ThNI (P4/nmm): theory against experiment

Lattice constant c: measured: 9.242 Å | calculated: rev-vdW-DF2 9.211 Å; r2SCAN+D3(BJ) 9.315 Å
Lattice constant a: measured: 4.107 Å | calculated: rev-vdW-DF2 4.108 Å; r2SCAN+D3(BJ) 4.108 Å